We ran PET-OMat-S (machine-learned potential) on InIr₄Sc₅ (P4/mmm, No. 123) and found that its average volume per atom is 18 A^3/atom.

We ran GGA-PBEsol on GeSi (P4₁22, No. 91) and found that its average volume per atom is 21 A^3/atom.

When Au₆BaSr₂ (P6/mmm, No. 191) is calculated with r2SCAN meta-GGA, the average volume per atom is 26 A^3/atom.

We ran HSE06 hybrid DFT on BiS₂Sc (C2/c, No. 15) and found that its average volume per atom is 25 A^3/atom.

When AsO₁₂P₂Y₃ (C222, No. 21) is calculated with MACE-MPA-0 (machine-learned potential), the average volume per atom is 22 A^3/atom.

We ran GGA-PBEsol on Nb₃TaZn₁₂ (P6̄m2, No. 187) and found that its average volume per atom is 15 A^3/atom.

We ran HSE06 hybrid DFT on As₂Ga₅P₃ (Imm2, No. 44) and found that its average volume per atom is 21 A^3/atom.

We ran rVV10 on Sc2SbAsS6 (Pm) and found that its average volume per atom is 23 A^3/atom.

When MgAg3Ga3 (R-3m) is calculated with r2SCAN meta-GGA, the average volume per atom is 19 A^3/atom.

We ran PET-OMat-S (machine-learned potential) on AsLa₁₂PS₁₀ (C2/m, No. 12) and found that its average volume per atom is 26 A^3/atom.

We ran r2SCAN meta-GGA on Ge₅Mo₃Si (C2, No. 5) and found that its average volume per atom is 15 A^3/atom.

When Cs2InBiI6 (R-3) is calculated with PET-OMat-S (machine-learned potential), the average volume per atom is 52 A^3/atom.

When CoTaTe₅ (Cmcm, No. 63) is calculated with r2SCAN+rVV10, the average volume per atom is 26 A^3/atom.

When Rb4IBr3F4 (Amm2) is calculated with r2SCAN meta-GGA, the average volume per atom is 28 A^3/atom.

We ran MACE-MPA-0+D3(BJ) (machine-learned potential) on AlAs₇Ga₅In₂Sb (Pm, No. 6) and found that its average volume per atom is 25 A^3/atom.

When Rh5Al (P4/mmm) is calculated with r2SCAN meta-GGA, the average volume per atom is 14 A^3/atom.

When Si4SeS3 (P1) is calculated with rev-vdW-DF2, the average volume per atom is 23 A^3/atom.

When CaO₈SrW₂ (P2, No. 3) is calculated with DFT-LDA, the average volume per atom is 13 A^3/atom.

When CoGa₃La₃Sn₂ (P6̄2m, No. 189) is calculated with PET-OMat-S (machine-learned potential), the average volume per atom is 25 A^3/atom.

When InPd₂Tm₂ (P4/mbm, No. 127) is calculated with PET-OMat-S (machine-learned potential), the average volume per atom is 22 A^3/atom.

We ran r2SCAN meta-GGA on Mg₆S₅Te (C222, No. 21) and found that its average volume per atom is 24 A^3/atom.

We ran HSE06 hybrid DFT on Pb₂SeTe (P4/nmm, No. 129) and found that its average volume per atom is 32 A^3/atom.

When F₂Rb₆STe (Fm3̄m, No. 225) is calculated with DFT-LDA, the average volume per atom is 29 A^3/atom.

When In₄Te₄Zr (P1̄, No. 2) is calculated with MACE-MPA-0 (machine-learned potential), the average volume per atom is 32 A^3/atom.

We ran BEEF-vdW on AuPd₂Ta (Fmmm, No. 69) and found that its average volume per atom is 16 A^3/atom.

When BaZnOS (Cmc21) is calculated with SevenNet-0+D3(BJ) (machine-learned potential), the average volume per atom is 22 A^3/atom. Measurements on BaZnOS (Cmcm) find a volume of 19.47 Å³/atom (240 K, diffraction).

We ran PET-MAD-S 1.6+D3(BJ) (machine-learned potential) on MgZnTi2O6 (R3) and found that its average volume per atom is 10 A^3/atom.

We ran r2SCAN meta-GGA on Al8N2P4SbAs (Amm2) and found that its average volume per atom is 18 A^3/atom.

When Ti2NbSn (Cmcm) is calculated with r2SCAN meta-GGA, the average volume per atom is 18 A^3/atom.

When LaYAu2Ge2 (Imm2) is calculated with GGA-PBEsol, the average volume per atom is 22 A^3/atom.

When In₃La₃NiPt₂ (P6̄2m, No. 189) is calculated with r2SCAN meta-GGA, the average volume per atom is 23 A^3/atom.

We ran HSE06 hybrid DFT on Al₂Na₄Sc₂Se₃Te₅ (Cm, No. 8) and found that its average volume per atom is 26 A^3/atom.